Simulation summary

At the r2SCAN level, SnPt₆Sc (P4/mmm, no. 123) shows an enthalpy of formation of -0.77 eV per atom.
According to HSE06, ZnGaAlS4 (I-4) has an enthalpy of formation of -1.01 eV per atom.
According to r²SCAN+rVV10, Sb₃TeSe₂ (P3̄m1, no. 164) has a density of 6.11 g/cm³, a formation energy ΔE_cp relative to the most competing phases of 12 meV per atom, a cohesive energy of 2.90 eV per atom and a DOS at E_F of 0.019 per eV per atom.
At the AMSET without the carriers' screening of phonons (r²SCAN's bands fitted to HSE06's, with spin-orbit coupling) level, Be₂ZnTe₃ (Imm2, no. 44) (temperature: 600, bands: hse06, carriers: holes, doping: 19) shows an AMSET-calculated hole mobility μ_h at 600 K of 57 cm² V⁻¹ s⁻¹, a hole mobility μ_h at 600 K along the second-highest-mobility axis (AMSET) of 53 cm² V⁻¹ s⁻¹, a relative contribution of polar optical phonons to hole scattering in the pure crystal at 600 K of 92 %, a Fröhlich scattering rate for holes in the pristine material at 600 K of 62.7 per ps, a hole mobility at p = 10¹⁹ cm⁻³ and 600 K (AMSET) of 40 cm² V⁻¹ s⁻¹ and a p-type conductivity at p = 10¹⁹ cm⁻³ and 600 K (AMSET) of 64 S/cm.
At the isotropic Eliashberg theory in r²SCAN level, Zr2Ga3 (Fdd2) shows a superconducting critical temperature T_c (isotropic Migdal–Eliashberg, r2SCAN, with any spin–orbit coupling correction) of 0.1 K.
At the r2SCAN level, InYTe₂ (R3̄m, no. 166) shows an average sound velocity v_m of 2.09 km/s, a fastest elastic wave speed in any crystal direction of 3.75 km/s, a minimum sound velocity over all directions of 1.55 km/s, an acoustic impedance Z (polycrystal) of 18.2 MRayl and a minimum lattice thermal conductivity at 300 K (Cahill model) of 0.37 W m-1 K-1.
At the r2SCAN level, SrCa₄P₃O₁₂F (P6₃, no. 173) shows a lattice thermal conductivity along the a axis at 300 K from the Boltzmann transport equation with r2SCAN of 1.37 W m-1 K-1, a phonon thermal conductivity along b at 300 K from r²SCAN Boltzmann transport calculations of 1.37 W m-1 K-1, a κ_ph ∥ c (300 K, BTE, r2SCAN) of 1.66 W m-1 K-1, a r2SCAN BTE mean free path Λ_50 at 50% thermal conductivity accumulation at 300 K of 7.6 nm, an average lattice thermal conductivity κ_L at 300 K without isotope scattering (Boltzmann transport equation, r2SCAN) of 1.48 W m-1 K-1 and a 4-phonon to total scattering rate ratio for heat-carrying modes (phonon BTE, r2SCAN, 300 K) of 22.3 %.
According to Boltzmann equation in r²SCAN, Ca2ScNbO6 (P21/c) (temperature: 300) has an orientationally averaged κ_lat at 300 K from r2SCAN of 4.87 W m-1 K-1, a worst-direction phonon thermal conductivity k_ph at 300 K (Boltzmann transport, r2SCAN) of 4.64 W m-1 K-1, a max/min LTC anisotropy at 300 K (DFT-r2SCAN + BTE) of 1.12, a r2SCAN Boltzmann-equation mean phonon linewidth relative to frequency at 300 K of 2.50 % and a coherence fraction κ_C/(κ_P + κ_C) at 300 K from r2SCAN BTE calculations of 15.00 %.
At the r2SCAN level, c-BP shows a cell volume per atom of 11.7 Å^3/atom. As measured, it has a volume of 11.77 Å³/atom (diffraction).
At the HSE06 level, SnPt₃K₂Se₆ (P3̄m1, no. 164) (temperature: 300) shows a HSE06 BTE lattice thermal conductivity κ_L in the best-conducting direction at 300 K of 2.24 W m-1 K-1, a κ_L,avg (300 K, isotopically pure, BTE, HSE06) of 1.65 W m-1 K-1, a fraction of the scattering of heat-carrying phonons arising from four-phonon (4ph) processes in an HSE06 Boltzmann transport calculation at 300 K of 8.4 %, a κ-weighted median phonon MFP (HSE06, BTE, 300 K) of 30.0 nm, a BTE-calculated a-axis lattice thermal conductivity κ_L at T = 300 K at the HSE06 level of 2.24 W m-1 K-1 and a phononic thermal conductivity κ_ph parallel to the crystallographic b axis at 300 K from the BTE at the HSE06 level of 2.24 W m-1 K-1.
At the r²SCAN+U level, Fe4Ti2O9 (Cc) shows a lowest optic-mode frequency ω_opt,min of 91 cm^-1.
According to HSE06, of the electrons alone, at long wavelengths, Ga₂Ge₂O₇ (C2/c, no. 15) has a birefringence δ of 0.043 and a RI of 1.768.
At the Boltzmann equation in r²SCAN level, scheelite HfGeO₄ shows a coherence fraction κ_C/(κ_P + κ_C) at 300 K from r2SCAN BTE calculations of 2.99 %, a max/min LTC anisotropy at 300 K (DFT-r2SCAN + BTE) of 1.42, a worst-direction phonon thermal conductivity k_ph at 300 K (Boltzmann transport, r2SCAN) of 9.72 W m-1 K-1, a r2SCAN Boltzmann-equation mean phonon linewidth relative to frequency at 300 K of 1.08 %, a mean κ_lat at T = 300 K obtained by solving the phonon Boltzmann equation with r2SCAN force constants of 12.45 W m-1 K-1 and a r2SCAN orientationally averaged lattice thermal conductivity κ_lat for 20 nm grains at 300 K of 4.73 W m-1 K-1.
According to r²SCAN+rVV10, the (011̄2) surface plane of Si₅O₂₅P₆ (R3̄, no. 148) has a surface formation energy of 1.59 J m-2.
According to Boltzmann equation in r²SCAN+rVV10, ordered GaSb₀.₂₅As₀.₇₅ (P4̄3m, no. 215) has a coherence fraction κ_C/(κ_P + κ_C) at 300 K from r2SCAN BTE calculations of 0.62 %, a max/min LTC anisotropy at 300 K (DFT-r2SCAN + BTE) of 1.00, a worst-direction phonon thermal conductivity k_ph at 300 K (Boltzmann transport, r2SCAN) of 28.70 W m-1 K-1, a r2SCAN Boltzmann-equation mean phonon linewidth relative to frequency at 300 K of 0.58 % and a mean κ_lat at T = 300 K obtained by solving the phonon Boltzmann equation with r2SCAN force constants of 28.70 W m-1 K-1.
At the r2SCAN level, MgIrO4 (Cmmm) shows a magnetic moment per atom of 0.17 μB/atom.
According to r²SCAN+U, Mo₂Cu₃O₉ (P1̄, no. 2) has a density of 4.66 g/cm³ and a formation energy ΔE_cp relative to the most competing phases of 5 meV per atom.
According to r2SCAN, W₂ZnCuO₈ (P1, no. 1) (remark: without LO-TO splitting) has an ω_max(Γ) of 897 cm^-1.
At the r2SCAN level, Zn₂Ni₅Sb (I4/mmm, no. 139) shows a hyperbolic window width ΔE of 0.00 eV, a chroma C* of 14, a CIE L* of 80, a colour coordinate a* of 0.00, a b* component in CIE L*a*b* color space of 14 and a smallest principal plasma frequency ħω_p of 4.32 eV.
At the HSE06 with spin-orbit coupling where it matters, at 300 K level, RhSbTe (P2₁3, no. 198) shows a density of states effective mass for electrons m_de with the HSE06 hybrid functional of 2.20 m_e.
At the r2SCAN level, Mn3GeC (Pm-3m) shows an enthalpy of formation of 0.14 eV per atom.
According to r2SCAN, the (211) surface of HfAu2 (I4/mmm) has an E_vac − E_F of 4.57 eV.
At the r2SCAN level, Gd₂O₂Te (I4/mmm, no. 139) shows a cell volume per atom of 19.8 Å^3/atom. As measured, Gd2O2Te (I4/mmm) has a volume of 19.67 Å³/atom (diffraction).
According to r²SCAN+D4, ZrTe₅ (Cmcm, no. 63) has a T_vis (daylight, 10 nm thick film) of 49 %, a hyperbolic window width ΔE of 0.00 eV, a chroma C* of 10, a CIE L* of 70, a colour coordinate a* of 6 and a b* component in CIE L*a*b* color space of 8.
According to HSE06, Bi₂SrO₆ (P3̄1m, no. 162) has a cell volume per atom of 15.9 Å^3/atom. In the lab, Bi2SrO6 (P-31m) shows a volume of 15.77 Å³/atom (diffraction).
According to r2SCAN, YPd2Al (P63/mmc) has a magnetic moment per atom of 0.00 μB/atom.
According to r2SCAN, the (0001) surface plane of CrGaO₃ (R3̄, no. 148) has a surface formation energy of 1.19 J m-2.
At the HSE06 level, CoAl3O6 (R3) shows a BTE-calculated a-axis lattice thermal conductivity κ_L at T = 300 K at the HSE06 level of 35.65 W m-1 K-1, a phononic thermal conductivity κ_ph parallel to the crystallographic b axis at 300 K from the BTE at the HSE06 level of 35.65 W m-1 K-1, a BTE-predicted c-direction phonon thermal conductivity κ_ph at 300 K in HSE06 of 38.12 W m-1 K-1, a κ-weighted median phonon MFP (HSE06, BTE, 300 K) of 74.3 nm, a κ_L,avg (300 K, isotopically pure, BTE, HSE06) of 36.51 W m-1 K-1 and a fraction of the scattering of heat-carrying phonons arising from four-phonon (4ph) processes in an HSE06 Boltzmann transport calculation at 300 K of 1.9 %.
According to r2SCAN, CaTlCsO₃ (C2/c, no. 15) has a shear modulus μ of 20 GPa and a modulus of elasticity of 55 GPa.
According to r2SCAN, the (100) surface plane of ordered Ta₀.₅Nb₀.₅O₂ (I4₁, no. 80) has a surface formation energy of 1.34 J m-2.
At the r²SCAN+rVV10 level, Sb₂OS₂ (P1̄, no. 2) shows a lattice thermal conductivity along the a axis at 300 K from the Boltzmann transport equation with r2SCAN of 1.37 W m-1 K-1, a phonon thermal conductivity along b at 300 K from r²SCAN Boltzmann transport calculations of 4.30 W m-1 K-1, a κ_ph ∥ c (300 K, BTE, r2SCAN) of 1.14 W m-1 K-1, a r2SCAN BTE mean free path Λ_50 at 50% thermal conductivity accumulation at 300 K of 20.9 nm, an average lattice thermal conductivity κ_L at 300 K without isotope scattering (Boltzmann transport equation, r2SCAN) of 2.13 W m-1 K-1 and a 4-phonon to total scattering rate ratio for heat-carrying modes (phonon BTE, r2SCAN, 300 K) of 12.0 %.
According to r2SCAN, the (01-18) surface of Mo4Ru (R-3m) has a surface formation energy of 2.95 J m-2.